With r2SCAN, we obtain for Sn2Te2SeS (Pm) a V/N of 30 Å3/atom.
Calculations on F₅NaV (Pnma) with PBE+U yield a V/N of 15 Å3/atom.
With PBEsol, we obtain for Au₃Sb₄Y₃ (I4̄3d) ((001) in-plane biaxial strain of -1.2%) a V/N of 23 Å3/atom. When unstrained Au3Sb4Y3 (I-43d) is measured, the volume is 23.66 Å³/atom (diffraction).
Calculations on Cu₆GaPb (Pmm2) (uniaxial strain ∥ [100]: -3%) with PBEsol yield a V/N of 14 Å3/atom.
With PBE, we obtain for BaO₆Ru₂Sr (P4/mmm) a V/N of 13 Å3/atom.
With PBE, we obtain for CMo₂N₃Nb₂ (P2/m) a V/N of 10 Å3/atom.
With PBEsol, we obtain for GePd₂Pt₂Sn (Pmmm) a V/N of 18 Å3/atom.
Calculations on Cs₂F₁₂LiV₃ (R3̄m) with PBE+U yield a V/N of 16 Å3/atom.
With r2SCAN, we obtain for rock-salt CHf (Fm3̄m) a V/N of 12 Å3/atom.
Calculations on Co₁₀IrNi (P3m1) with PBE yield a V/N of 11 Å3/atom.
With PBE, we obtain for 4H-CSi (uniaxial strain ∥ [0001]: +3%) a V/N of 11 Å3/atom. In experiments on unstrained CSi (R3m), the volume is 10.36 Å³/atom (diffraction).
With PBEsol, we obtain for CePdGa6 (P4/mmm) a V/N of 18 Å3/atom.
Calculations on AgGa2S4 (I4/mmm) with PET-OMat-S (machine-learned potential) yield a V/N of 22 Å3/atom.
Calculations on ordered NaBr₀.₇₅Cl₀.₂₅ (Pm3̄m) (at p = 1.5 GPa) with BLYP yield a V/N of 26 Å3/atom.
With PBEsol, we obtain for ordered Zr₀.₅Ti₀.₅Si (Pmc2₁) a V/N of 16 Å3/atom.
With TPSS, we obtain for MoO₉RuW (P4mm) a V/N of 14 Å3/atom.